Computed values

crystal, space group, method, volume per atom [Å³ per atom], experimental value
Ga₂NAs, No. 156, PET-OMAD-S (machine-learned potential), 16.7, -
rhombohedral tungsten disulfide, -, optB88-vdW, 18.4, volume = 17.74 Å³/atom (diffraction)